Calculated properties

Calculations on In5P3As2 (space group R3m) (-2.4% biaxial strain in the (0001) plane) with GFN1-xTB (tight binding) yield a volume per atom of 26.4 Å^3/atom.

When RhSi (P21/c) is measured, the volume is 13.04 Å³/atom (diffraction). Calculations on MnP-type RhSi with GGA-PBE yield a volume per atom of 13.9 Å^3/atom.

With rev-vdW-DF2, we obtain for orthorhombic Ga₃AlB₂N₆ (space group #38) (external pressure of 1 GPa) a volume per atom of 12.2 Å^3/atom.

With GGA-PBEsol, we obtain for rhombohedral In₂GaAlO₆ (space group #146) a volume per atom of 10.9 Å^3/atom.

With PET-OMAD-S (machine-learned potential), we obtain for rhombohedral GaBAsSb (space group #160) a volume per atom of 20.2 Å^3/atom.

With MACE-MPA-0 (machine-learned potential), we obtain for rhombohedral RuCoSi₄ (space group #166) (remark: doubtful: it relaxed to a cell whose proportions differ from the given one's by over 8%) a volume per atom of 14.0 Å^3/atom.

Experiment gives CuRh2O4 (I41/amd) a volume of 10.76 Å³/atom (295 K, diffraction). With GGA-PBEsol, we obtain for cubic CuRh₂O₄ (space group #227) a volume per atom of 11.0 Å^3/atom.

With PET-OMat-S (machine-learned potential), we obtain for orthorhombic Mg₃Zn₂S₅ (space group #71) (under uniaxial strain of -1% in the [010] direction) a volume per atom of 17.3 Å^3/atom.

With PET-OMat-S (machine-learned potential), we obtain for tetragonal Ba₂AlNbO₆ (space group #123) a volume per atom of 13.3 Å^3/atom.

With GGA-PBEsol, we obtain for trigonal CoZn₅O₆ (space group #156) ((0001) in-plane biaxial strain of +1%) a volume per atom of 11.9 Å^3/atom.

With GGA-PBE, we obtain for orthorhombic MgCd₄Te₅ (space group #44) a volume per atom of 35.9 Å^3/atom.

With LDA, we obtain for GeGa2S4 (space group R-3m) a volume per atom of 18.2 Å^3/atom.

Calculations on tetragonal NiCuAl₂ (space group #123) with GGA-PBEsol yield a volume per atom of 12.2 Å^3/atom.

With GGA-PBEsol, we obtain for orthorhombic Pd₄S₅F₃ (space group #44) (external pressure of 6 GPa) a volume per atom of 15.5 Å^3/atom.

As measured, AlSb (F-43m) has a volume of 28.86 Å³/atom (diffraction). With GGA-PBE, we obtain for rock salt AlSb (space group #225) a volume per atom of 23.8 Å^3/atom.

Calculations on trigonal BAlAsSb (space group #156) with PET-MAD-S 1.6 (machine-learned potential) yield a volume per atom of 20.7 Å^3/atom.